Computed values

Compound & Space group & System & Theory & Remark & Result & expt. \\
\hline
gamma-magnesium orthogermanate & - & - & DFT (PBEsol) & without LO-TO splitting & highest-frequency Γ mode without LO–TO splitting 743 1/cm & highest zone-centre phonon 777 cm⁻¹ (powder, Raman) \\
MgPb2I6 & C2/m & -3% uniaxial strain along [010] & optB88-vdW & - & atomic volume 40.7 Å^3/atom & - \\
Pd5Ni & P4/mmm & - & BEEF-vdW & - & net magnetic moment μ 0.39 μB/atom & - \\
Zn3CaO4 & R-3m & - & MACE-MPA-0+D3(BJ) (machine-learned potential) & - & atomic volume 10.8 Å^3/atom & - \\
Cd8SeTe7 & P-4m2 & - & DFT (PBEsol) & doubtful: two programs disagree under PBEsol & static relative permittivity 12.1 & - \\
WRh7 & Fm-3m & - & DFT (PBEsol) & - & atomic volume 13.7 Å^3/atom & - \\
InSb (indium(III) antimonide) & P4/nmm & - & DFT (PBEsol) & - & near-Fermi-level density of states (DOS, window half-width ≈ 0.4 eV) 0.360 states/eV per atom; Γ-point frequency of the computational cell's topmost phonon branch 144.8 1/cm & - \\
HgBeMg2Te4 & P-42m & - & HSE06 hybrid DFT & doubtful & electron effective mass m* 0.15 m_e & - \\
ordered YSb0.2As0.8 & Immm & - & r2SCAN meta-GGA & - & D_calc 5.588 g/cc; average nearest-neighbor distance ⟨d_NN⟩ 2.915 Å; unit cell dimension a 4.162 Å; lattice parameter b 5.918 Å; lattice constant c 20.90 Å; mean distance between the arsenic site and the 6 closest atoms 2.936 Å & - \\
tetragonal palladium monoxide & - & - & r2SCAN meta-GGA & - & incompressibility 181 GPa & - \\
BaRaSe2 & Pmmm & 3 + 3 superlattice & DFT (PBEsol) & - & incompressibility 39 GPa & - \\
Rb2LuGaBr6 & R-3 & - & DFT (PBEsol) & without LO-TO splitting & highest-frequency Γ mode without LO–TO splitting 170 1/cm & - \\
Ba2AlNbO6 (barium aluminum niobate) & Fm-3m & +3% uniaxial deformation along [111], cell otherwise fixed & r2SCAN meta-GGA & - & static relative permittivity 39.0 & - \\
SiSbSe3 & R-3 & - & r2SCAN meta-GGA & doubtful: it includes the strain energy of another functional's geometry & formation energy -0.38 eV/atom & - \\
GdIr2Ga2 & I4/mmm & -2% uniaxial strain along [001] & r2SCAN meta-GGA & - & near-Fermi-level density of states (DOS, window half-width ≈ 0.2 eV) 0.432 states/eV per atom; spin polarization near E_F -14.87 %; largest atomic spin magnetic moment 7.160 μ_B; energy relative to the unstrained structure 3.610 meV atom⁻¹; stress along the uniaxial loading direction (positive for tension) -3.243 GPa & - \\
Rb2GeF4Br2 & I4/mmm & biaxially strained by +0.75% in the (100) plane & DFT (PBEsol) & - & wavenumber of the lowest-lying optical phonon at the Brillouin zone centre (negative if imaginary) 33.02 1/cm; average electronic part of the relative permittivity 2.357; direction-averaged n(0) 1.535 & - \\
BiSF & P63mc & - & r2SCAN meta-GGA & - & static relative permittivity 33.6 & - \\
CuSr2LiO4 & P4/mmm & - & r2SCAN meta-GGA & - & formation energy -2.15 eV/atom & - \\
Ga2Cr5Hf & P-4m2 & - & PET-OMat-S (machine-learned potential) & - & formation energy 0.07 eV/atom & - \\
PtLi2Cs2O4 & C2/m & - & r2SCAN+D3(BJ)-ATM & - & wavenumber of the lowest-lying optical phonon at the Brillouin zone centre (negative if imaginary) 55.61 1/cm & - \\
SnIn2Cl2Br2 & C2/m & - & r2SCAN+rVV10 & - & wavenumber of the lowest-lying optical phonon at the Brillouin zone centre (negative if imaginary) -45.89 1/cm & - \\
InScCaMg & F-43m & - & r2SCAN meta-GGA & - & electron-phonon coupling constant λ 0.190; mean free path of electrons at room temperature 11.87 nm & - \\
Zr4C2SbTe & P-6m2 & - & r2SCAN meta-GGA & - & 300 K lattice-scattering resistivity in the basal plane 31.12 micro-ohm cm; phonon contribution to the c-axis resistivity at room temperature 61.54 micro-ohm cm; electron-phonon coupling constant λ 0.571; mean free path of electrons at room temperature 6.356 nm & - \\
wurtzite InAs & P63mc & +0.8% uniaxial strain along [0001] & r2SCAN meta-GGA & - & atomic volume 28.6 Å^3/atom & unstrained InAs (F-43m): volume 27.79 Å³/atom (diffraction) \\